First-principles data

Formula & Space group & Case & measured & Functional & Remark & Result \\
\hline
In4TeSeS2 & - & sheet & - & HSE06@PBE & - & calculated widest gap near the Fermi level 1.997 eV; calculated gap between filled and empty levels 1.997 eV \\
cerium telluride CeTe3 & No. 63 & atomically thin sheet, 1 monolayer & - & r2SCAN+rVV10 & - & largest spin moment on one atom 0.896 μB \\
TiTaAl4 intermetallic & No. 38 & (010) facet, film thickness 5.9 Å & - & DFT-PBE & - & work function 4.3 eV \\
PdNiSi2 & - & (010) film, about 11 Å thick (on the ordered crystal's own axes), with Sn for the outermost Si & - & DFT-PBE & - & density of states within about 0.2 eV of the Fermi level 0.420 states/eV per atom \\
B3N2P & No. 156 & C substituting for N (C_N) (site 2 of 2), site fraction 1/8 & - & DFT-PBEsol & - & substitution energy 1.1 eV \\
SrZrBi2 intermetallic & No. 166 & (11-20) facet, film thickness 4.3 Å & - & optB88-vdW & - & ionization energy 4.3 eV \\
Hf3ZrS5Se3 & No. 6 & neutral S vacancy (V_S) (site 4 of 5), 24 atoms/cell & - & PBE+D3(BJ) & - & mean outward shift of the defect site's first shell of neighbours 0.069 Å; largest shift of a host atom 0.082 Å \\
HgIn intermetallic & No. 166 & - & volume = 24.25 Å³/atom (diffraction) & PET-OMat-S (machine-learned potential) & - & volume 27 Å³/atom \\
FePdNi2 intermetallic & No. 139 & - & - & DFT-PBEsol & - & lowest optical phonon at the zone centre (negative if imaginary) 166.1 cm⁻¹ \\
indium chloride InCl & No. 63 & (001) facet, film thickness 15.8 Å & - & DFT-PBE & - & ionization energy 5.1 eV \\
BAs & No. 156 & atomically thin sheet, 4-layer slab & bulk BAs (F-43m): smallest direct gap = 4.12 eV (298 K, ellipsometry) & HSE06@PBE & - & calculated smallest direct gap 1.014 eV \\
ZrB2 & Cmmm & - & - & DFT-r2SCAN & - & calculated band gap 0.0 eV \\
WC-type TaC & - & - & TaC (face-centred cubic, Fm-3m): formation enthalpy = -144.8 kJ/mol & DFT-PBE & doubtful: it includes the strain energy of another functional's geometry & formation energy -0.2 eV/atom \\
BaFe2Al9 intermetallic & No. 191 & Cr substituting for Fe (Cr_Fe), site fraction 1/4 & - & SevenNet-0 (machine-learned potential) & - & substitution energy 1.3 eV \\
bcc Fe & No. 229 & (110) facet, film thickness 4.0 Å & - & DFT-PBE & - & net magnetic moment 2.6 μB/atom \\
ZrTiGe2Si2 & C2 & (100) surface, 8.8 Å film & - & PET-OMAD-S (machine-learned potential) & - & surface energy 1.6 J/m2 \\
HfSiSe & No. 129 & neutral Se vacancy (V_Se), 24-atom supercell at -1% equibiaxial strain parallel to (001), pure elements as reservoirs & - & DFT (LDA) & doubtful: it includes the strain energy of another functional's geometry & formation energy 3.9 eV \\
AuCuSn8 intermetallic & No. 21 & (010) facet, film thickness 11.8 Å & - & DFT-PBE & - & mean distance to the nearest neighbour 2.779 Å; distance between the film's outermost nuclei 8.714 Å; shortest distance between two atoms 2.727 Å \\
hafnium titanium oxide HfTiO4 & No. 26 & neutral Cu interstitial defect (Cu_i), 24 atoms/cell & - & DFT-PBEsol & doubtful: the moment doesn't fit the electron count, so bands are partly filled on this k-mesh & net spin moment of the cell 0.778 μB; largest spin moment on one atom 0.132 μB \\
CoNiGeSi & No. 4 & (001) facet, film thickness 13.6 Å & - & PET-OMat-S (machine-learned potential) & - & surface energy 1.2 J/m2 \\
TaMoSSe3 & No. 156 & neutral Se vacancy (V_Se) (site 2 of 3), 24-atom host supercell, chemical potentials taken from the elemental phases & - & MACE-MPA-0 (machine-learned potential) & doubtful: it includes the strain energy of another functional's geometry & formation energy 2.1 eV \\
vacancy-ordered double perovskite Cs2TeI6 & - & (111) facet, film thickness 13.4 Å & bulk Cs2TeI6 (Fm-3m): optical gap = 1.52 eV (optical) & HSE06@PBE & - & calculated band gap 2.0 eV \\
SnGe2N4 & No. 11 & neutral Sn vacancy (V_Sn), 28-atom host supercell, chemical potentials taken from the elemental phases & - & DFT-r2SCAN & - & formation energy 7.7 eV \\
InGaAlP3 & Cm & - & - & DFT-PBEsol & - & lowest optical phonon at the zone centre (negative if imaginary) 79.92 cm⁻¹ \\
vanadium tungsten molybdenum silicide VWMoSi6 & No. 42 & (100) facet, film thickness 9.1 Å & - & r2SCAN+SOC & - & density of states within about 0.2 eV of the Fermi level 0.619 states/eV per atom \\
fluorite-type AuIn2 & - & (111) facet, film thickness 3.9 Å & - & DFT-PBE & doubtful: the k-mesh, or the interpolation on it, may be too coarse & work function 3.8 eV \\
aluminum nitride AlN & - & neutral H interstitial defect (H_i), Al-rich environment, 36 atoms per supercell & - & PBE+D3(BJ) & doubtful: it includes the strain energy of another functional's geometry & formation energy 2.7 eV \\
MnFeGaAs & P21 & - & - & SevenNet-0 (machine-learned potential) & - & shear modulus (Hill average) 38.58 GPa; Young's modulus (Hill average) 102.5 GPa \\
MgCd3O4 & Amm2 & (010) surface, 4.3 Å film & - & PBE+D3(BJ) & - & work function 5.2 eV \\
wurtzite CdO & - & (11-20) facet, film thickness 3.6 Å & CdO (Fm-3m): mean surface energy = 0.5 J/m² (rough surface enthalpy from heat of dissolution of powder, heat of solution calorimetry) & r2SCAN+rVV10 & doubtful: it includes the strain energy of another functional's geometry & surface energy 0.8 J/m2 \\
iron indium sulfide FeIn2S4 & No. 141 & Se substituting for S (Se_S), site fraction 1/16 & - & DFT-PBEsol & - & substitution energy 0.3 eV \\
hafnium zirconium silicide HfZr3Si4 & No. 6 & - & - & DFT (LDA) & - & mean distance from Hf to its 7 nearest neighbours 2.734 Å \\